DFT results

PET-OMat-S (machine-learned potential) run on Mn₃FeNi₄ [P4/mmm], -1% (001) biaxial strain finished: V/N = 11.9 Å³/atom
PBE+D3(BJ) run on CuI (copper(I) iodide) [P4/nmm] finished: lattice parameter a = 4.034 Å, unit-cell edge length c = 6.252 Å, crystallographic density Dx = 6.217 g/cc, average nearest-neighbor distance = 2.660 Å, shortest I–neighbor distance in the first coordination shell = 2.660 Å, longest I bond length in the first coordination shell = 2.660 Å [measured: CuI (marshite, F-43m): density 5.71 g/cm³ (X-ray density)]
r2SCAN+rVV10 run on Mo2S3Te [P3m1] (remark: doubtful: it includes the strain energy of another functional's geometry) finished: E_f = -0.80 eV/atom
LDA run on α-silver orthovanadate, -2.25% (001) biaxial strain finished: CBM effective mass = 1.23 mₑ
PBEsol run on Ti₂CSi [R-3m], +1.5% (10-10) biaxial strain finished: lattice parameter a = 3.014 Å, unit-cell edge length c = 19.58 Å, crystallographic density Dx = 4.340 g/cc, average nearest-neighbor distance = 2.251 Å, shortest C–neighbor distance in the first coordination shell = 2.094 Å, longest C bond length in the first coordination shell = 2.113 Å
PBE run on Mn₃Ga [P2₁/m], +1% (010) biaxial strain finished: longest Ga bond length in the first coordination shell = 2.688 Å, strain perpendicular to the (010) plane = -0.427 %
vdW-DF run on ThCr2Si2-type LaPd₂As₂ finished: E_f = -0.81 eV/atom
PBE run on Ge₂SbScO₅ [P3m1] finished: DOS within ~0.2 eV of EF = 0.230 states/eV per atom
SevenNet-l3i5 (machine-learned potential) run on pyrolusite (manganese dioxide), [100]–[001] shear strain: +2.25% finished: strain energy = 1.368 meV/atom, shear stress τ = 2.003 GPa
LDA run on TaVC₂ [P-6m2], uniaxial strain ε = +1% along [0001] finished: V/N = 9.8 Å³/atom
PBE run on Ir₂RhAl₃ [P4/mmm] finished: bulk elastic modulus = 219 GPa
LDA run on CaTiO₃ (calcium titanate) [P4mm], keeping the PbTiO₃ lattice finished: CBM effective mass = 0.66 mₑ
PBE+D3(BJ) run on tetragonal LaOBiS₂ finished: V/N = 22.5 Å³/atom
PBE run on ScInAlN₃ [C2/c] finished: E_f = -0.80 eV/atom
PBEsol run on RuIr₃Ni₂Si₃ [P3m1], uniaxial strain ε = -2% along [0001] finished: V/N = 14.0 Å³/atom
PBEsol run on Ag4PdNiSn2 [Pm], +3% biaxial strain in the (001) plane finished: DOS within ~0.2 eV of EF = 0.460 states/eV per atom, strain energy = 11.33 meV/atom, mean in-plane stress σ∥ (positive = tensile) = 3.714 GPa
PBE run on dhcp aluminum [P6₃/mmc] finished: lowest zone-center optical phonon frequency (negative if imaginary) = 79.37 cm-1
BLYP run on RuCo₂NiSi₄ [R-3m] finished: DOS within ~0.2 eV of EF = 0.397 states/eV per atom
r²SCAN run on Cu (copper) [I4/mmm] finished: V/N = 11.6 Å³/atom [measured: Cu (Fm-3m): volume 11.81 Å³/atom (diffraction)]
PBEsol run on InAl₂Sb₃ [I-4m2] finished: lattice parameter a = 4.446 Å, unit-cell edge length c = 18.81 Å, crystallographic density Dx = 4.769 g/cc, average nearest-neighbor distance = 2.700 Å
PBEsol run on SnSiO4 [Cmmm] finished: hole conductivity effective mass (directional harmonic mean) = 1.339 mₑ
AM05 run on CuCrTe2 [P-3m1] finished: net magnetization = 0.78 μB per atom
PBEsol run on Zn₃CoBr₈, isolated sheet finished: max. atomic spin moment ms = 2.411 μ_B
r2SCAN+rVV10 run on GaAl₂B₃N₆ [P3m1], 2 GPa finished: V/N = 8.1 Å³/atom